Simulation summary

According to GW (G0W0 from PBE), InGa5P6 (space group Cm) (+3% biaxial strain in the (001) plane) has a calculated band gap of 1.38 eV.
In the lab, unstrained WO3 (phase not stated) shows a band gap of 2.7 eV (indirect, approximate). According to HSE06@PBE, WO3 (space group P4/nmm) (+2.25% uniaxial strain along [001]) has a calculated band gap of 2.21 eV.
At the PBE0+D3(BJ) level, InGa2AlSb4 (space group R3m, no. 160) shows a calculated band gap of 0.95 eV.
According to RPBE, SbB5N6 (space group P-6m2, no. 187) has a calculated band gap of 0.00 eV.
According to LAK, La2ScAlO6 (space group P4/mmm, no. 123) has a calculated band gap of 3.51 eV.
At the GW (G0W0 from PBE) level, TlAlSe2 (space group I4/mcm, no. 140) (biaxial ε_∥ = +2.25%, (100) plane) shows a calculated band gap of 1.24 eV.
At the DFT-PBE level, TiTaSi4 (space group F222) (-3% biaxial strain in the (001) plane) shows a calculated band gap of 0.00 eV.
At the revTPSS level, vacancy-ordered double perovskite Cs2WCl6 (space group Fm-3m, no. 225) shows a calculated band gap of 0.00 eV.
At the HSE06@PBE level, Tl6TeO6 (space group R-3, no. 148) (ε = +2.25% along [1-100], all other strain components zero) shows a calculated band gap of 2.38 eV.
At the PBE0@PBE level, CdZn2O3 (space group Imm2, no. 44) shows a calculated band gap of 2.39 eV.
At the GW (G0W0 from PBE) level, Mo2SSe2Te (space group P3m1, no. 156) (+4.5% shear deformation between [11-20] and [0001]) (remark: doubtful) shows a calculated band gap of 0.95 eV.
According to DFT-PBE, Hg4SeTe2S (space group Aem2, no. 39) (biaxial ε_∥ = -0.75%, (001) plane) has a calculated band gap of 0.00 eV.
At the DFT-PBEsol level, PbTiN2 (space group R-3m, no. 166) (external pressure of 8 GPa) shows a calculated band gap of 0.00 eV.
According to DFT-PBEsol, CoWP (space group Pnma) (+2.4% biaxial strain in the (001) plane) has a calculated band gap of 0.00 eV.
Experimentally, unstrained BeO (wurtzite, P63mc) has a band gap of 10.6 eV. At the GW (G0W0 from PBE) level, zinc-blende BeO (biaxial ε_∥ = +0.8%, (111) plane) shows a calculated band gap of 9.26 eV.
At the hybrid DFT (HSE06) level, CuBiTeCl2 (space group Cmcm, no. 63) shows a calculated band gap of 2.14 eV.
In experiments on unstrained Si (4-layer polytype, P63/mmc), the band gap is 1.2 eV (optical transmission). According to GW (G0W0 from LDA), hexagonal diamond Si (space group P63/mmc, no. 194) (biaxial ε_∥ = +3.6%, (0001) plane) has a calculated band gap of 0.89 eV.
At the PBE+D3 level, In3GaSe2S2 (space group P3m1, no. 156) (+3% (0001) biaxial strain, out-of-plane dimension fixed) shows a calculated band gap of 0.17 eV.
According to DFT-PBEsol, FeCoSi4 (space group R-3m, no. 166) (+2.4% [1-100] uniaxial strain) has a calculated band gap of 0.00 eV.
At the DFT-PBE level, PbSnHf2O6 (space group P4/mmm, no. 123) shows a calculated band gap of 2.06 eV.
According to GLLB-SC, MgCd2ZnTe4 (space group Cm, no. 8) (+1.5% shear deformation between [100] and [010]) has a calculated band gap of 1.99 eV.
According to DFT-PBE, AuCuAl4 (space group Cccm) (-1.2% uniaxial strain along [100]) has a calculated band gap of 0.00 eV.
At the HSE06@PBE level, MgHgSeTe (space group R3m, no. 160) (ε = -4.5% along [1-100], all other strain components zero) shows a calculated band gap of 0.92 eV.
At the GW (G0W0 from LDA) level, HfZrS4 (space group P-3m1, no. 164) (same cell size and shape as HfTiS4) shows a calculated band gap of 1.11 eV.
According to hybrid DFT (HSE06), cubic double perovskite ScPb2SbO6 (biaxial ε_∥ = +4.5%, (001) plane) has a calculated band gap of 3.26 eV.
Experimentally, unstrained GaAs (zincblende, F-43m) has a band gap of 1.42 eV (297 K, earlier measurement quoted from literature). At the vdW-DF-cx level, GaAs (+2% [111] uniaxial strain) (remark: doubtful: the gap is so narrow that the bands may be crossed or inverted) shows a calculated band gap of 0.08 eV.
At the DFT (r2SCAN) level, Heusler MnFe2Al (space group Fm-3m, no. 225) (same cell size and shape as VFe2Al) shows a calculated band gap of 0.00 eV.
In the lab, unstrained SiO2 (quartz, P3121) shows a band gap of 9.0 eV (approximate). According to RPBE, α-quartz SiO2 (space group P3221, no. 154) (-3% (0001) biaxial strain, out-of-plane dimension fixed) has a calculated band gap of 5.81 eV.
According to DFT-PBEsol, Ag4GaAl7 (space group R3m, no. 160) (same cell size and shape as Cu4GaAl7) has a calculated band gap of 0.00 eV.
According to DFT-PBEsol, In3AlAs4 (space group Cm, no. 8) (remark: doubtful: the gap is so narrow that the bands may be crossed or inverted) has a calculated band gap of 0.12 eV.
At the r²SCANh level, MnSe2O6 (space group P21/c, no. 14) shows a calculated band gap of 2.73 eV.
At the RPBE level, V3Co (space group Pm-3n, no. 223) (same cell size and shape as V3Rh) shows a calculated band gap of 0.00 eV.